Compound; Symmetry; Case; Theory; Remark; Result; measured
Hg₂SSe; P3m1, trigonal; -; PBE+D3(BJ); -; V/N 28 A^3/atom; -
SnSi₂Ge₃; P3m1, trigonal; -; LDA; doubtful; "G_VRH 47.07 GPa; Young's modulus E in the Hill approximation 116.0 GPa; elastic tensor component C11 139.2 GPa; elastic tensor component C12 40.57 GPa; elastic tensor component C13 33.57 GPa; elastic tensor component C33 156.6 GPa"; -
LiCdP; F4̄3m, cubic; at the lattice parameters of LiZnP; PBEsol; -; calculated lowest direct bandgap 1.352 eV; unstrained LiCdP (half-Heusler, F-43m): band gap 1.3 eV
Al2AsSb; R3m; +1% uniaxial strain along [11-20]; SevenNet-0 (machine-learned potential); -; lowest Γ-point phonon frequency excluding acoustic modes (imaginary reported as negative) 67.25 1/cm; -
Ga₂AlInAsBi₃; Cm, monoclinic; [010] axis strained uniaxially by +2%; PBEsol; -; "lattice parameter a 14.72 angstrom; b-axis length 4.494 angstrom; unit cell dimension c 7.612 angstrom; calculated density 6.590 g cm⁻³; mean nearest-neighbour distance 2.634 angstrom; shortest bond length from Al to its first coordination sphere 2.588 angstrom"; -
LiAgS2; Pnnm; +1.5% uniaxial strain along [001]; PET-OMAD-S (machine-learned potential); -; V/N 18 A^3/atom; -
In3AlSb4; Pmm2; -1.5% biaxial strain in the (100) plane; revTPSS; -; calculated lowest direct bandgap 0.418 eV; -
TaHf₃Si₃Ge; Pm, monoclinic; -; AM05; doubtful: the cells may differ in a second way, such as a distortion that only some of them made, so their differences needn't come from the stated change; density of states N(E) averaged over approximately EF ± 0.2 eV 0.387 states/eV per atom; -
wurtzite LiF; P63mc; +1% biaxial strain in the (11-20) plane; PBEsol; -; V/N 10 A^3/atom; unstrained LiF (Fm-3m): volume 8.17 Å³/atom (diffraction)
Cd₃SeTe₂; Cm, monoclinic; [001] axis strained uniaxially by +0.5%; PBE; -; hole conductivity effective mass (directional harmonic mean) 0.146 m0; -
NiCu₂; I4/mmm, tetragonal; -; MACE-MPA-0 (machine-learned potential); -; formation energy from the elements 0.0 eV atom⁻¹; -
Mg5STe4; R3m; -; PET-OMat-S (machine-learned potential); -; "G_VRH 12.10 GPa; Young's modulus E in the Hill approximation 32.63 GPa; elastic tensor component C11 54.18 GPa; elastic tensor component C12 27.54 GPa; elastic tensor component C13 23.58 GPa; elastic tensor component C33 64.74 GPa"; -
RuO2; P42/mnm; -; PET-OMAD-S (machine-learned potential); -; V/N 10 A^3/atom; volume 10.46 Å³/atom (diffraction)
InTe; C2/m; +1.5% biaxial strain in the (001) plane; PET-OMAD-S+D3(BJ) (machine-learned potential); doubtful: it relaxed to a cell whose proportions differ from the given one's by over 8%; V/N 28 A^3/atom; unstrained InTe (Fm-3m): volume 29.22 Å³/atom (diffraction)
normal spinel CoGa₂O₄; -; +2% axial strain along [110] at fixed cross-section; revPBE; -; max. atomic spin moment ms 2.623 μ_B; -
Ta₃Nb₂C₅; R3̄m, rhombohedral; under biaxial strain of +1% in the (0001) plane; PBEsol; -; εzz (z normal to the (0001) plane) -0.720 %; -